Formula  Space group  lab value  Method  Remark  Calculated band gap [eV]
Ti8AlB18  P6/mmm  -  r2SCAN  -  0.00
Zr4Ru3Ag2  #139  -  r2SCAN  -  0.00
Rb4Y2CdHfO8  #149  -  HSE06  -  4.70
Li2TbYTe4  C2/m  -  r²SCAN+rVV10  4f levels left out  0.65
Tl7Pb15Bi5O  R3m  -  r²SCAN+rVV10  -  0.00
Ba4Cd4Ge19  I-43m  -  HSE06  -  0.43
KTi2NbN4  P21/m  -  r2SCAN  -  0.00
TiIrP  #216  -  r2SCAN  -  1.18
Hf2InN  #194  -  HSE06  -  0.00
Li3Ga3As4O12  #18  -  HSE06  -  5.05
zinc-blende ZnTe  -  band gap = 2.39 eV (2 K)  HSE06  -  2.32
Bi16O25  #1  -  HSE06  -  2.29